Simulation summary

Y2SiS (C2/m); DFT (r2SCAN); volume: 23.2 Å³/atom
NiPt5Fe2 (I4/mmm); DFT (r2SCAN); volume: 14.2 Å³/atom
Ga3Al2N4P (Cm), +2% biaxial strain in the (010) plane; HISS; volume: 12.5 Å³/atom
TiGaAl2 (I4/mmm); DFT-LDA; volume: 15.0 Å³/atom
half-Heusler ScPtSn; DFT (r2SCAN); volume: 21.6 Å³/atom; vs measured: ScPtSn (P-62c): volume 19.13 Å³/atom (diffraction)
BaSrNi4 (Immm); DFT (r2SCAN); volume: 20.7 Å³/atom
TaWS3Te (P3m1), +1% uniaxial strain along [1-100]; r2SCAN+D3(BJ); volume: 20.4 Å³/atom
HfZrO4 (HZO) (P-4m2), at p = 2.5 GPa; DFT (PBEsol); volume: 10.8 Å³/atom